Task: estimate the optB88-vdW result for eitelite Na₂MgC₂O₆.
Answer: calculated VBM–CBM gap 4.53 eV

When OsTi (Pm-3m) is measured, a = 3.077 Å (B2).
Task: estimate the r2SCAN-L result for B2 OsTi.
Answer: unit cell dimension a 3.090 angstrom

Task: estimate the revPBE+D3 result for calcium zinc oxysulfide (CaZnOS) (space group P6₃mc, no. 186).
Answer: volume 17.0 A^3/atom

As measured, YPtSb (F-43m) has a volume of 23.05 Å³/atom (diffraction).
Task: estimate the rev-vdW-DF2 result for half-Heusler yttrium platinum antimonide.
Answer: volume 23.8 A^3/atom

In experiments on VNa3B6O13 (P212121), a = 7.736, b = 10.188, c = 12.57 Å (273 K, diffraction, on the paper's own axes).
Task: estimate the HSE06+D3 result for VNa₃B₆O₁₃ (space group P2₁2₁2₁, no. 19).
Answer: unit cell dimension a 7.605 angstrom, b-axis length 10.124 angstrom and lattice parameter c 12.337 angstrom

In the lab, AgAsSe2 (R-3m) shows a = 3.915, c = 20.376 Å (diffraction).
Task: estimate the r2SCAN-L result for AgAsSe₂ (space group R-3m, no. 166).
Answer: unit cell dimension a 3.908 angstrom and lattice parameter c 19.759 angstrom

As measured, SrO (Fm-3m) has a = 5.16 Å (powder, X-ray diffraction).
Task: estimate the DFT (PBE) result for B1 strontium oxide.
Answer: unit cell dimension a 5.196 angstrom

Q: What does G0W0 from r2SCAN, plus r2SCAN's shift by spin-orbit coupling give for AgPdI₃O₉ (space group P-1, no. 2) (geometry optimized with r2SCAN)?
A: The calculated direct band gap is 3.49 eV.

Task: estimate the vdW-DF3-opt2 result for uranium diboride (UB₂) (space group P6/mmm, no. 191).
Answer: magnetic moment 0.00 μB per atom

In the lab, KSb (P21/c) shows a band gap of 0.9 eV.
Q: What does PBE0 give for KSb (space group P2₁/c, no. 14)?
A: The calculated direct band gap is 1.84 eV.

Q: What does DFT (r2SCAN) give for bismuth oxyselenide (Bi₂O₂Se) (space group I4/mmm, no. 139) (structure relaxed with r2SCAN+D4) (remark: of the electrons alone, at long wavelengths)?
A: The index of refraction (n) is 3.31 and the n_max − n_min is 0.417.

Q: What does HSEsol give for TbB2 (space group P6/mmm)?
A: The formation energy is -0.62 eV atom⁻¹.